Simulation summary

α-cesium antimony chloride (space group P-3m1, trigonal); HSE06; computed band gap: 2.89 eV [lab value: optical gap 2.86 eV (295 K, UV-vis absorption)]
rhombohedral Rb2Sr(TeO3)2 (space group R-3m, rhombohedral); r2SCAN; computed band gap: 3.99 eV
orthorhombic antimony sulfobromide (space group Pnma, orthorhombic); r2SCAN+rVV10; computed band gap: 1.96 eV [lab value: optical gap 2.2 eV (approximate, light absorption)]
LiVMoO6 (space group R3); HSE06; computed band gap: 3.80 eV
beta1-K2ThF6; HSE06; computed band gap: 8.99 eV
orthorhombic MgI3(SCN) (space group Pmn21, orthorhombic); HSE06; computed band gap: 1.46 eV
triclinic La5Sc3O12 (space group P-1, triclinic); HSE06; computed band gap: 5.59 eV
cubic MoIrGa (space group F-43m, cubic); vdW-DF-cx; computed band gap: 0.00 eV
O-form phosphorus pentoxide; DD-r2SCANH; computed band gap: 10.47 eV [lab value: P2O5 (amorphous): optical gap 8.6 eV (UV absorption edge)]
orthorhombic CsBiCl2F2 (space group Cmcm, orthorhombic); HSE06; computed band gap: 5.18 eV
trigonal Bi2Sn2S5 (space group P-3m1, trigonal); HSE06; computed band gap: 0.74 eV
Mg2TiO4 (space group P4122); HSE06; computed band gap: 5.24 eV
CaMg4PbGe2 (space group P4/mmm); r2SCAN; computed band gap: 0.00 eV
monoclinic sodium triborate (space group C2, monoclinic); r2SCAN+rVV10; computed band gap: 5.40 eV
rhombohedral Mg2P2Se6 (space group R-3, rhombohedral); HSE06; computed band gap: 3.03 eV
tetragonal Cs3ZnH5 (space group I4/mcm, tetragonal); HSE06; computed band gap: 3.62 eV